Simulation summary

compound & symmetry & functional & second-order elastic constant C33 [GPa] & second-order elastic constant C44 [GPa] & second-order elastic constant C66 [GPa] & lab value \\
\hline
Al (aluminium) & #225 & revTPSS & 128 & 41.0 & 41.0 & C44 28 GPa (fcc) \\
MgO & Fm-3m & SCAN & 327 & 160 & 160 & C44 156.13 GPa (single crystal, 298 K) \\
rutile germanium oxide & - & HSE & 603 & 158 & 262 & C33 599.4 GPa (rutile structure, 298 K), C44 161.5 GPa (single crystal, ultrasonics), C66 258.4 GPa (single crystal, ultrasonics) \\
half-Heusler HfCoSb & - & MS2 & 306 & 81.5 & 81.5 & - \\
rock-salt HfN & Fm-3m & B3LYP & 566 & 120 & 120 & C44 150 GPa (rock salt) \\
hexagonal holmium manganite & #185 & AM05 & 335 & 94.8 & 58.8 & - \\
chlorargyrite (silver monochloride) & - & r2SCAN+D3 & 78.6 & 4.9 & 4.9 & C44 6.2 GPa (295 K) \\
rock-salt BaS & Fm-3m & PBE0 & 96.4 & 19.7 & 19.7 & - \\